Computed values

formula & symmetry & case & experiment & method & remark & result \\
\hline
NaOH·H$_{2}$O & P2$_{1}$/c & - & - & r²SCAN+rVV10 & - & atomic volume 8.4 Å3/atom \\
BeB2O4 & R-3 & - & - & DFT-HSE06 & - & atomic volume 7.0 Å3/atom \\
T′-Pr2CuO4 & I4/mmm & - & - & DFT-r2SCAN & - & calculated density 6.92 g/cm3; energy relative to competing phases -13 meV atom⁻¹ \\
Lu$_{7}$ScHf$_{6}$N$_{14}$ & R$\bar{3}$ & neutral N vacancy (VN), nitrogen-rich environment & - & DFT-r2SCAN & - & formation enthalpy 4.57 eV \\
In2O3 & R-3 & (12-32) surface & - & DFT-r2SCAN & - & E$_{surf}$ 1.35 J m-2 \\
rocksalt TaC & Fm$\bar{3}$m & - & - & DFT-PBEsol & - & calculated energy gap 0.00 eV \\
Al$_{5}$As$_{3}$S$_{3}$ & P2$_{1}$ & - & - & r²SCAN+rVV10 & - & calculated density 3.04 g/cm3; energy relative to competing phases 34 meV atom⁻¹; cohesive energy per atom 4.25 eV per atom \\
Ba$_{2}$Cu$_{2}$HfTe$_{5}$ & C2/m & - & - & DFT-r2SCAN & - & bulk modulus B$_{0}$ 38 GPa \\
GdVO$_{4}$ & I4$_{1}$/amd & - & - & DFT-r2SCAN & - & net magnetization 0.00 Bohr magnetons per atom \\
Er$_{10}$ZrCoNi$_{7}$Bi$_{11}$(001) & P1 & - & - & DFT-r2SCAN & on the second side of (001), C next to Er and Ni, H to Ni & CH$_{4}$ dissociation barrier relative to the adsorbed molecule at the r2SCAN level 0.42 eV; dissociative adsorption barrier of gas-phase CH$_{4}$ (r2SCAN) 0.20 eV; E$_{ads}$(dissociated CH$_{4}$, adjacent fragments, r2SCAN) -0.30 eV; r2SCAN transition-state energy for CH$_{4}$ dissociation 0.20 eV \\
AgHg$_{4}$Cd$_{6}$InTe$_{6}$Se$_{6}$ & P1 & spin polarization neglected & - & r²SCAN+rVV10 & - & atomic volume 31.3 Å3/atom \\
ScZrCoAl$_{3}$ & P$\bar{3}$m1 & - & - & DFT-r2SCAN & - & atomic volume 16.6 Å3/atom \\
RbPb$_{2}$BiSe$_{4}$ & R$\bar{3}$m & - & - & r²SCAN+rVV10 & - & calculated density 6.94 g/cm3; energy relative to competing phases 7 meV atom⁻¹; cohesive energy per atom 3.33 eV per atom \\
NbPd$_{3}$ & P6$_{3}$/mmc & - & - & DFT-PBEsol & - & mean energy for a set of vacant lattice sites 1.85 eV \\
CsAgZrSeS$_{2}$ & P2$_{1}$/m & - & - & DFT-r2SCAN & - & bulk modulus B$_{0}$ 35 GPa \\
RuPt & P4/nmm & (001) surface & - & RPA, on RPBE's structures & - & RPA adsorption energy of H -0.45 eV; CO adsorption energy (RPA) -1.14 eV; E$_{ads}$(H) − E$_{ads}$(CO) (RPA) 0.68 eV \\
WAs$_{2}$Te$_{2}$ & P3m1 & - & - & r²SCAN+rVV10 & - & calculated density 7.54 g/cm3; cohesive energy per atom 3.95 eV per atom \\
Li$_{2}$MgZr$_{2}$N$_{4}$ & R$\bar{3}$m & - & - & DFT-r2SCAN & - & enthalpy of formation -1.44 eV per atom \\
Ca$_{2}$Hf$_{7}$O$_{16}$ & R$\bar{3}$ & - & volume 12.21 Å³/atom (diffraction) & DFT-r2SCAN & - & atomic volume 12.2 Å3/atom \\
CaAl$_{2}$C$_{2}$ & P$\bar{3}$m1 & - & - & DFT-r2SCAN & - & calculated density 3.02 g/cm3; energy relative to competing phases -87 meV atom⁻¹; cohesive energy per atom 5.25 eV per atom \\
K$_{2}$Li$_{2}$TlHg$_{2}$VS$_{8}$ & P222 & - & - & DFT-r2SCAN & - & net magnetization 0.00 Bohr magnetons per atom \\
Y$_{5}$Ni$_{2}$IF & I4/mcm & - & - & DFT-r2SCAN & - & enthalpy of formation -0.95 eV per atom \\
Cs$_{2}$Hf$_{15}$Al$_{3}$Bi$_{6}$ & P$\bar{3}$m1 & - & - & r²SCAN+rVV10 & - & shear modulus of elasticity 16 GPa; Young's modulus E 44 GPa \\
RaBa$_{3}$SrO(O$_{2}$)$_{4}$(001) & P4/nmm & - & - & HSE06, with the vacuum from r²SCAN & - & HSE06 ionization potential of the most stable surface 5.27 eV \\
YMnB2 & Pnma & j: 0.95, double counting: fixed, kelvin: 600 & - & r²SCAN+DMFT at 600 K with J = 0.95 eV and a fixed double counting & - & relative DMFT spectral weight of the magnetic ions at the poorer gap edge (taken as 0 for no gap or a gap set by a wide band) 0.00 % \\
Tl$_{2}$WO$_{4}$ & P$\bar{1}$ & - & - & r²SCAN+U & - & shear modulus of elasticity 16 GPa; Young's modulus E 40 GPa \\
Ti$_{5}$Fe$_{2}$Ru$_{8}$Sn$_{2}$Si$_{3}$ & I4/mmm & - & - & r²SCAN+rVV10 & - & shear modulus of elasticity 134 GPa; Young's modulus E 335 GPa \\
Ti$_{7}$TcO$_{16}$ & C2/c & - & - & DFT-r2SCAN & - & largest atomic magnetic moment 1.62 Bohr magnetons; magnetisation μ$_{0M}$ 0.00 T; E(lowest non-FM order) − E(FM) -6 meV per magnetic atom \\
KZr$_{3}$O$_{2}$N$_{2}$ & R3m & - & - & DFT-r2SCAN & - & shear modulus of elasticity 69.2 GPa; Young's modulus E 181 GPa \\
Zn2Ti5O12 & P63mc & - & - & DFT-HSE06 & - & atomic volume 11.0 Å3/atom \\
Zr$_{6}$Mo$_{12}$O$_{47}$Se & Cm & - & - & r²SCAN+rVV10 & - & enthalpy of formation -2.49 eV per atom \\
KNa$_{11}$BiNb$_{3}$O$_{16}$ & P1 & - & - & DFT-HSE06 & - & calculated min. direct gap 3.82 eV \\